Calculated properties

Task: estimate the HSE06 result for ordered Mg0.4Cd0.6Se0.4Te0.6 (Cm).
Answer: calculated maximum gap around the Fermi energy 1.900 eV and calculated HOMO-LUMO energy gap ΔEHL 1.900 eV

Task: estimate the GW (G0W0 from r2SCAN) result for the neutral point defect V_Te (next to 3 Mg and 1 Zn) in ordered Mg0.2Zn0.8S0.6Te0.4 (Cm) (30 atoms/cell).
Answer: calculated maximum gap around the Fermi energy 1.207 eV and calculated HOMO-LUMO energy gap ΔEHL 1.207 eV

Task: estimate the r2SCAN result for Ge11Si (Pm).
Answer: calculated maximum gap around the Fermi energy 0.447 eV and calculated HOMO-LUMO energy gap ΔEHL 0.447 eV

Q: What does LDA give for ordered Mg0.375Cd0.125Zn0.5S (Cm)?
A: The calculated maximum gap around the Fermi energy is 2.127 eV and the calculated HOMO-LUMO energy gap ΔEHL is 2.127 eV.

Q: What does HSE06 give for the neutral point defect V_Se (3-fold site) in In2Se5 (I4/m) (28 atoms/cell)?
A: The calculated maximum gap around the Fermi energy is 1.806 eV and the calculated HOMO-LUMO energy gap ΔEHL is 1.806 eV.

Q: What does r2SCAN+rVV10 give for Tl2SeBr6 (I4/m)?
A: The calculated maximum gap around the Fermi energy is 1.834 eV and the calculated HOMO-LUMO energy gap ΔEHL is 1.834 eV.

Task: estimate the r2SCAN50 result for the point defect Fe_Ga (next to 1 As and 3 Sb) in ordered GaAs0.5Sb0.5 (Pmn21) (1 in every 16 substituted) (remark: doubtful: the run may have ended in a false, metastable or unconverged electronic or spin state).
Answer: calculated maximum gap around the Fermi energy 2.082 eV, calculated HOMO-LUMO energy gap ΔEHL 2.082 eV, net μ_spin per cell 1 μ_B and maximum spin magnetic moment on a single atom 2.687 μ_B
In experiments on undoped GaAs0.5Sb0.5 (alloy, F-43m), the band gap is 0.81 eV.

Q: What does LDA give for the neutral point defect V_Br in K3OBr (P4/mbm) (30 atoms/cell) (remark: doubtful: the moment doesn't fit the electron count, so bands are partly filled on this k-mesh)?
A: The calculated maximum gap around the Fermi energy is 0.235 eV and the calculated HOMO-LUMO energy gap ΔEHL is 0.000 eV.

Q: What does DD-r2SCANH give for the point defect B_Si in beta-Y2Si2O7 (1 in every 6 substituted) (remark: doubtful)?
A: The calculated maximum gap around the Fermi energy is 4.655 eV.

Task: estimate the PBE0 result for ordered In0.8Al0.2P0.8Sb0.2 (Cm).
Answer: calculated maximum gap around the Fermi energy 0.632 eV and calculated HOMO-LUMO energy gap ΔEHL 0.632 eV

Q: What does LDA give for Ni substituting for Zn in wurtzite ZnS (P63mc) (1 in 18)?
A: The calculated maximum gap around the Fermi energy is 1.288 eV and the calculated HOMO-LUMO energy gap ΔEHL is 0.000 eV.
Experiment gives undoped ZnS (2H, P63mc) a band gap of 3.91 eV (2 K, gap at Gamma).

Q: What does r2SCAN+D3(BJ) give for the neutral point defect V_N in Ga5N2As3 (C2) (30 atoms/cell)?
A: The calculated maximum gap around the Fermi energy is 0.237 eV and the calculated HOMO-LUMO energy gap ΔEHL is 0.000 eV.

Task: estimate the LDA result for S substituting for P (site 5 of 6) in Ga4P3As (Pm) (1 in 12).
Answer: calculated maximum gap around the Fermi energy 0.590 eV and calculated HOMO-LUMO energy gap ΔEHL 0.000 eV
Experimentally, GaP0.75As0.25 (alloy, F-43m) has a band gap of 2.12 eV (300 K, indirect, single-crystal epitaxial film, optical measurement).

Task: estimate the r2SCANh result for MgZn3S4 (P3m1).
Answer: calculated maximum gap around the Fermi energy 3.455 eV and calculated HOMO-LUMO energy gap ΔEHL 3.455 eV
In experiments on Zn0.75Mg0.25S (alloy, P63mc), the band gap is 3.95 eV (film, 300 K, optical transmission).

Q: What does HSE06 give for a neutral Si-on-Ge antisite (site 2 of 4) in SnGe6Si (Amm2) (32-atom cell)?
A: The calculated maximum gap around the Fermi energy is 0.283 eV and the calculated HOMO-LUMO energy gap ΔEHL is 0.283 eV.

Task: estimate the HSE06 result for ordered Mg0.25Zn0.75Se0.25Te0.75 (Cm).
Answer: calculated maximum gap around the Fermi energy 1.943 eV and calculated HOMO-LUMO energy gap ΔEHL 1.943 eV

Task: estimate the r2SCANh result for ordered Sn0.0625Ge0.75Si0.1875 (Pm).
Answer: calculated maximum gap around the Fermi energy 0.763 eV and calculated HOMO-LUMO energy gap ΔEHL 0.763 eV

Task: estimate the HISS result for Zn2Sn2PAs3 (C2).
Answer: calculated maximum gap around the Fermi energy 1.366 eV and calculated HOMO-LUMO energy gap ΔEHL 1.366 eV

Task: estimate the HSE06 result for the point defect Cl_I in CsCaI3 (R-3c) (1 in every 18 substituted) (remark: doubtful: the cells may differ in a second way, such as a distortion that only some of them made, so their differences needn't come from the stated change).
Answer: calculated maximum gap around the Fermi energy 4.929 eV and calculated HOMO-LUMO energy gap ΔEHL 4.929 eV

Task: estimate the HSE06 result for P substituting for S in CsAu3S2 (P-3m1) (1 in 12).
Answer: calculated maximum gap around the Fermi energy 1.422 eV, calculated HOMO-LUMO energy gap ΔEHL 1.418 eV, net μ_spin per cell 1 μ_B and maximum spin magnetic moment on a single atom 0.334 μ_B

Task: estimate the DD-r2SCANH result for a neutral Te vacancy in BeZn2Se2Te (P3m1) (24-atom cell).
Answer: calculated maximum gap around the Fermi energy 2.603 eV and calculated HOMO-LUMO energy gap ΔEHL 2.603 eV

Task: estimate the PBEsol result for Ca2Nb2O7 (C2/m).
Answer: calculated maximum gap around the Fermi energy 4.068 eV and calculated HOMO-LUMO energy gap ΔEHL 4.068 eV
Measurements on Ca2Nb2O7 (phase not stated) find a band gap of 4.3 eV (powder).

Task: estimate the HSE06 result for the point defect Pd_Ca in K2NiF4-type Ca2SiO4 (25% Pd substitution).
Answer: calculated maximum gap around the Fermi energy 3.248 eV and calculated HOMO-LUMO energy gap ΔEHL 3.248 eV

Task: estimate the r2SCAN result for the neutral point defect V_As (site 2 of 4) in ordered Ga0.75Al0.25As0.875Sb0.125 (Pmm2) (32 atoms/cell) (remark: doubtful).
Answer: calculated maximum gap around the Fermi energy 0.369 eV

Task: estimate the DSH result for the point defect Cl_Se in CsCrSe2 (R-3m) (1 in every 14 substituted).
Answer: calculated maximum gap around the Fermi energy 0.864 eV, calculated HOMO-LUMO energy gap ΔEHL 0.422 eV, net μ_spin per cell 22 μ_B and maximum spin magnetic moment on a single atom 3.545 μ_B

Q: What does HSE06 give for the point defect Ru_Pt (site 3 of 3) in PtS (P42/m) (6.25% Ru substitution)?
A: The calculated maximum gap around the Fermi energy is 1.074 eV and the calculated HOMO-LUMO energy gap ΔEHL is 1.074 eV.
In the lab, PtS (tetragonal, B17, P42/mmc) shows a band gap of 0.64 eV (polycrystal, thermal gap, p-type).

Q: What does r2SCAN give for the neutral point defect V_Se (site 1 of 5) in MgZn6Se5Te2 (R3m) (42 atoms/cell)?
A: The calculated maximum gap around the Fermi energy is 0.814 eV and the calculated HOMO-LUMO energy gap ΔEHL is 0.814 eV.

Q: What does HSE06 give for the neutral point defect V_Ga (next to 2 N and 2 P) in Ga3NP2 (Imm2) (30 atoms/cell)?
A: The calculated maximum gap around the Fermi energy is 0.890 eV and the calculated HOMO-LUMO energy gap ΔEHL is 0.000 eV.

Task: estimate the HSE06 result for Sc2InAl3N6 (P-3m1).
Answer: calculated maximum gap around the Fermi energy 2.385 eV and calculated HOMO-LUMO energy gap ΔEHL 2.385 eV

Task: estimate the PBEsol result for the neutral point defect Fr_i in Fr2Ni3S4 (Fmmm) (36 atoms/cell).
Answer: calculated maximum gap around the Fermi energy 0.816 eV and calculated HOMO-LUMO energy gap ΔEHL 0.000 eV

Task: estimate the WC result for RuSi4P4 (P1).
Answer: calculated maximum gap around the Fermi energy 1.376 eV and calculated HOMO-LUMO energy gap ΔEHL 1.376 eV
When RuSi4P4 (P1) is measured, the band gap is 1.9 eV (powder, diffuse reflectance).

Q: What does optB86b-vdW give for Sn substituting for Sb (next to 4 Al) in GaAl4As2Sb3 (Cm) (1 in 18)?
A: The calculated maximum gap around the Fermi energy is 0.629 eV and the calculated HOMO-LUMO energy gap ΔEHL is 0.000 eV.